Computed values

* tetragonal Ta2MoGa2 [P4/mbm]: r²SCAN cell parameter a 6.727 Å, unit-cell parameter c 3.532 Å, calculated density 12.41 g cm⁻³, average nearest-neighbour interatomic distance 2.535 Å
* rhombohedral Be2Zn5S7 [R3m], biaxial ε∥ = +3%, (0001) plane: HSE cell parameter a 3.831 Å, unit-cell parameter c 63.33 Å, calculated density 3.524 g cm⁻³, average nearest-neighbour interatomic distance 2.267 Å, minimum distance from S to its nearest neighbors 2.087 Å, d_max from S to its first coordination shell 2.352 Å
* orthorhombic V2WSi6 [C222], +2% [001] uniaxial strain: r²SCAN cell parameter a 4.561 Å, b 7.873 Å, unit-cell parameter c 6.495 Å, calculated density 6.469 g cm⁻³, average nearest-neighbour interatomic distance 2.508 Å, minimum distance from W to its nearest neighbors 2.578 Å
* WIrO4 [Cmmm], -0.5% biaxial strain in the (100) plane: r²SCAN cell parameter a 6.569 Å, b 6.672 Å, unit-cell parameter c 3.028 Å, calculated density 11.01 g cm⁻³, average nearest-neighbour interatomic distance 1.967 Å, minimum distance from W to its nearest neighbors 1.924 Å
* rhombohedral ScBiS3 [R3c], biaxial ε∥ = -1%, (0001) plane: HSE cell parameter a 6.759 Å, unit-cell parameter c 18.00 Å, calculated density 4.900 g cm⁻³, average nearest-neighbour interatomic distance 2.588 Å, minimum distance from Bi to its nearest neighbors 2.748 Å, d_max from Bi to its first coordination shell 2.849 Å
* cubic MnRhTe [F-43m]: GGA-PBEsol cell parameter a 6.060 Å, calculated density 8.520 g cm⁻³, average nearest-neighbour interatomic distance 2.624 Å
* rhombohedral NaCa3Ta4N8 [R-3m]: r²SCAN cell parameter a 6.298 Å, unit-cell parameter c 16.75 Å, calculated density 8.479 g cm⁻³, average nearest-neighbour interatomic distance 2.223 Å, minimum distance from Na to its nearest neighbors 2.450 Å, d_max from Na to its first coordination shell 2.450 Å
* orthorhombic Ni3Ag [Pmm2]: GGA-PBEsol cell parameter a 2.575 Å, b 4.156 Å, unit-cell parameter c 4.499 Å, calculated density 9.792 g cm⁻³, average nearest-neighbour interatomic distance 2.481 Å
* monoclinic IrN2 (iridium pernitride) [P21/c], biaxial ε∥ = -2.25%, (100) plane: HSE cell parameter a 4.845 Å, b 4.776 Å, unit-cell parameter c 4.748 Å, calculated density 13.95 g cm⁻³, average nearest-neighbour interatomic distance 1.597 Å, minimum distance from Ir to its nearest neighbors 1.993 Å
* orthorhombic C6H6O7 [P212121], pressure: 1 GPa: r2SCAN+D3(BJ) cell parameter a 6.143 Å, b 8.237 Å, unit-cell parameter c 13.18 Å, calculated density 1.893 g cm⁻³, average nearest-neighbour interatomic distance 1.129 Å, minimum distance from O to its nearest neighbors 0.986 Å [observed: C6H6O7 (P212121): a = 6.266, b = 8.659, c = 13.504 Å (292 K, diffraction, on the paper's own axes)]
* hexagonal Co4NiCu [P-6]: GGA-PBEsol cell parameter a 4.260 Å, unit-cell parameter c 4.018 Å, calculated density 9.415 g cm⁻³, average nearest-neighbour interatomic distance 2.456 Å
* orthorhombic Pt3NiZn [Cmcm], spin-paired calculation: r²SCAN cell parameter a 3.895 Å, b 18.35 Å, unit-cell parameter c 3.901 Å, calculated density 16.91 g cm⁻³, average nearest-neighbour interatomic distance 2.622 Å